CuMgVO5H in P2_12_12_1
functional: r²SCAN
calculated band gap: 1.4 eV

ZnSe (zinc selenide) in Amm2
functional: r²SCAN+rVV10
rigidity modulus: 25 GPa
Young's modulus: 65 GPa
expt.: ZnSe (F-43m): shear modulus 29.1 GPa, Young's modulus 69 GPa